## SnAl [P-6m2], uniaxial strain ε = -3% along [0001]
PBE results
lattice constant a: 4.306 Å
lattice constant c: 3.122 Å
density: 4.825 g/cm³
mean distance to the nearest neighbour: 2.936 Å
shortest distance from Al to its first shell of neighbours: 2.936 Å
longest distance from Al to its first shell of neighbours: 3.122 Å

## FeMnSr2O6 [P4/mmm], (001) in-plane biaxial strain of +1.5%
PBEsol results
lattice constant a: 3.850 Å
lattice constant c: 7.521 Å
density: 5.691 g/cm³
mean distance to the nearest neighbour: 2.058 Å
shortest distance from O to its first shell of neighbours: 1.868 Å
longest distance from O to its first shell of neighbours: 1.925 Å

## Na2PF [P3], uniaxial strain ε = +0.75% along [0001]
PBEsol results
lattice constant a: 6.527 Å
lattice constant c: 6.068 Å
density: 2.135 g/cm³
mean distance to the nearest neighbour: 2.185 Å
shortest distance from P to its first shell of neighbours: 1.901 Å
longest distance from P to its first shell of neighbours: 2.078 Å

## stannite copper manganese tin sulfide [I-42m], (001) in-plane biaxial strain of +1.5%
PBEsol results
lattice constant a: 5.509 Å
lattice constant c: 10.48 Å
density: 4.478 g/cm³
mean distance to the nearest neighbour: 2.320 Å
shortest distance from S to its first shell of neighbours: 2.289 Å
longest distance from S to its first shell of neighbours: 2.460 Å
experiment: unstrained Cu2MnSnS4 (I-42m): a = 5.52, c = 10.812 Å (295 K, powder XRD); unstrained Cu2MnSnS4 (tetragonal, I-42m): density = 4.343 g/cm³ (X-ray density)

## ordered Sc0.5Al0.5N [P3m1]
PBEsol results
lattice constant a: 3.328 Å
lattice constant c: 5.100 Å
density: 3.393 g/cm³
mean distance to the nearest neighbour: 1.939 Å
shortest distance from Sc to its first shell of neighbours: 2.013 Å
longest distance from Sc to its first shell of neighbours: 2.145 Å

## VTiTa3C5 [I4mm]
PBE results
lattice constant a: 3.117 Å
lattice constant c: 21.97 Å
density: 10.91 g/cm³
mean distance to the nearest neighbour: 2.164 Å
shortest distance from V to its first shell of neighbours: 2.154 Å
longest distance from V to its first shell of neighbours: 2.204 Å

## ordered Mg0.5Zn0.5O [Cm]
PBE results
lattice constant a: 11.86 Å
lattice constant b: 3.301 Å
lattice constant c: 5.673 Å
density: 4.126 g/cm³
mean distance to the nearest neighbour: 1.988 Å
β of the conventional cell: 118.1 °

## Cu2InGaO4 [P-6m2]
PBE results
lattice constant a: 3.186 Å
lattice constant c: 23.29 Å
density: 6.091 g/cm³
mean distance to the nearest neighbour: 1.923 Å

## ordered Hf0.5Zr0.5SiO4 [I-4m2], (110) in-plane biaxial strain of +2%
PBEsol results
lattice constant a: 6.579 Å
lattice constant c: 6.093 Å
density: 5.720 g/cm³
mean distance to the nearest neighbour: 1.721 Å
shortest distance from O to its first shell of neighbours: 1.641 Å
longest distance from O to its first shell of neighbours: 1.643 Å

## Ge2SbAsTe5 [P3m1]
rev-vdW-DF2 results
lattice constant a: 4.213 Å
lattice constant c: 16.87 Å
density: 6.275 g/cm³
mean distance to the nearest neighbour: 2.958 Å
shortest distance from Sb to its first shell of neighbours: 3.006 Å
longest distance from Sb to its first shell of neighbours: 3.177 Å

## TiLaO2S [P4/mmm]
PBE results
lattice constant a: 4.000 Å
lattice constant c: 4.796 Å
density: 5.427 g/cm³
mean distance to the nearest neighbour: 2.245 Å

## SnSi5C6 [Pm]
PBE results
lattice constant a: 5.514 Å
lattice constant b: 3.176 Å
lattice constant c: 7.797 Å
density: 4.028 g/cm³
mean distance to the nearest neighbour: 1.907 Å
β of the conventional cell: 90.00 °

## VTiNb2O8 [Cm], (001) in-plane biaxial strain of -0.8%
PBEsol results
lattice constant a: 12.13 Å
lattice constant b: 3.869 Å
lattice constant c: 6.603 Å
density: 4.613 g/cm³
mean distance to the nearest neighbour: 1.886 Å
shortest distance from V to its first shell of neighbours: 1.849 Å

## ZnPbSSe [P3m1]
PBE+D3(BJ) results
lattice constant a: 3.918 Å
lattice constant c: 15.19 Å
density: 6.311 g/cm³
mean distance to the nearest neighbour: 2.553 Å

## theta-alumina [C2/m], (001) in-plane biaxial strain of +2%
PBEsol results
lattice constant a: 12.04 Å
lattice constant b: 2.979 Å
lattice constant c: 5.587 Å
density: 3.486 g/cm³
mean distance to the nearest neighbour: 1.801 Å
shortest distance from O to its first shell of neighbours: 1.763 Å
experiment: Al2O3 (C2/m): a = 11.795, b = 2.91, c = 5.621 Å (powder, diffraction structure refinement, on the paper's own axes); unstrained Al2O3 (θ, C2/m): density = 3600 kg/m³, or 3.6 g/cm³ (approximate value)

## Al4VNbSc2Sb4 [C222]
PBEsol results
lattice constant a: 9.114 Å
lattice constant b: 9.384 Å
lattice constant c: 5.321 Å
density: 6.048 g/cm³
mean distance to the nearest neighbour: 2.776 Å
shortest distance from Al to its first shell of neighbours: 2.772 Å

## V5SrBa4O14 [P-3m1]
PBE+U results
lattice constant a: 5.868 Å
lattice constant c: 12.01 Å

## NbW2MoS8 [P3m1]
PBE+D3(BJ) results
lattice constant a: 3.187 Å
lattice constant c: 24.05 Å
density: 6.381 g/cm³
mean distance to the nearest neighbour: 2.419 Å
shortest distance from W to its first shell of neighbours: 2.413 Å
longest distance from W to its first shell of neighbours: 2.414 Å

## ordered Zr0.25Ti0.75Si2 [Cm]
PBEsol results
lattice constant a: 7.120 Å
lattice constant b: 7.165 Å
lattice constant c: 7.080 Å
density: 4.365 g/cm³
mean distance to the nearest neighbour: 2.497 Å
β of the conventional cell: 104.6 °

## AgW3 [P2/m], uniaxial strain ε = -3% along [010]
PBE results
lattice constant a: 2.714 Å
lattice constant b: 4.415 Å
lattice constant c: 5.645 Å
density: 16.67 g/cm³
mean distance to the nearest neighbour: 2.714 Å
shortest distance from Ag to its first shell of neighbours: 2.714 Å

## ordered In0.5Ga0.25Al0.25Sb [Fmm2]
PBE results
lattice constant a: 9.103 Å
lattice constant b: 18.20 Å
lattice constant c: 12.83 Å
density: 5.085 g/cm³
mean distance to the nearest neighbour: 2.740 Å

## AlRuLa2O6 [I4/m]
PBEsol results
lattice constant a: 5.412 Å
lattice constant c: 7.809 Å
density: 7.286 g/cm³
mean distance to the nearest neighbour: 2.015 Å
shortest distance from Ru to its first shell of neighbours: 2.016 Å
longest distance from Ru to its first shell of neighbours: 2.026 Å

## Cr3B4 [Immm], (100) in-plane biaxial strain of +1.5%
PBEsol results
lattice constant a: 2.858 Å
lattice constant b: 2.967 Å
lattice constant c: 13.13 Å
density: 5.941 g/cm³
mean distance to the nearest neighbour: 1.931 Å
shortest distance from B to its first shell of neighbours: 1.743 Å
experiment: Cr3B4 (Immm): a = 2.952, b = 2.986, c = 13.02 Å (diffraction, on the paper's own axes); unstrained Cr3B4 (orthorhombic, Immm): density = 5.76 g/cm³

## orthorhombic-I HfO2 [Pbca], -0.8% biaxial strain in the (001) plane
PBEsol results
lattice constant a: 5.094 Å
lattice constant b: 5.207 Å
lattice constant c: 10.12 Å
density: 10.41 g/cm³
mean distance to the nearest neighbour: 2.077 Å
shortest distance from O to its first shell of neighbours: 2.038 Å
experiment: HfO2 (Pbca): a = 5.06, b = 10.017, c = 5.228 Å (diffraction, on the paper's own axes); unstrained HfO2 (phase not stated): density = 10.108 g/cm³ (X-ray diffraction)

## rutile-type copper(II) fluoride [P4_2/mnm], (001) in-plane biaxial strain of -1.2%
PBEsol results
lattice constant a: 4.604 Å
lattice constant c: 3.136 Å
density: 5.072 g/cm³
mean distance to the nearest neighbour: 1.976 Å
shortest distance from F to its first shell of neighbours: 1.976 Å
longest distance from F to its first shell of neighbours: 2.024 Å
experiment: unstrained CuF2 (P21/c): density = 4.85 g/cm³

## ordered Hf0.75Zr0.25O2 [Pmm2], (001) in-plane biaxial strain of -0.8%
PBE results
lattice constant a: 3.569 Å
lattice constant b: 7.136 Å
lattice constant c: 5.260 Å
density: 9.355 g/cm³
mean distance to the nearest neighbour: 2.058 Å
shortest distance from Zr to its first shell of neighbours: 2.068 Å

## PtIrGeSi [Pm], (001) in-plane biaxial strain of -3%
PBE results
lattice constant a: 5.375 Å
lattice constant b: 3.530 Å
lattice constant c: 6.411 Å
density: 13.32 g/cm³
mean distance to the nearest neighbour: 2.426 Å
shortest distance from Si to its first shell of neighbours: 2.388 Å

## HfTi2NbN4 [P2/m]
PBE results
lattice constant a: 5.350 Å
lattice constant b: 3.087 Å
lattice constant c: 5.360 Å
density: 8.413 g/cm³
mean distance to the nearest neighbour: 2.166 Å
β of the conventional cell: 109.4 °

## Na2SiO3 (sodium metasilicate) [Cmc2_1], (010) in-plane biaxial strain of -1%
PBEsol results
lattice constant a: 10.44 Å
lattice constant b: 6.148 Å
lattice constant c: 4.771 Å
density: 2.647 g/cm³
mean distance to the nearest neighbour: 1.844 Å
shortest distance from O to its first shell of neighbours: 1.611 Å
experiment: Na2SiO3 (Cmc21): a = 10.43, b = 6.02, c = 4.81 Å (diffraction, on the paper's own axes); unstrained Na2SiO3 (Cmc21): density = 2.61 g/cm³ (298 K)

## Mn12Re12W5 [R3m]
PBE results
lattice constant a: 13.16 Å
lattice constant c: 8.050 Å

## CoNiO3 [R-3]
PBE+U results
lattice constant a: 4.913 Å
lattice constant c: 13.56 Å

## CrSb2 (chromium diantimonide) [Fdd2], (010) in-plane biaxial strain of +1.5%
PBE results
lattice constant a: 12.23 Å
lattice constant b: 13.72 Å
lattice constant c: 6.743 Å
density: 6.937 g/cm³
mean distance to the nearest neighbour: 2.721 Å
shortest distance from Sb to its first shell of neighbours: 2.721 Å
experiment: unstrained CrSb2 (loellingite, Pnnm): density = 7.24 g/cm³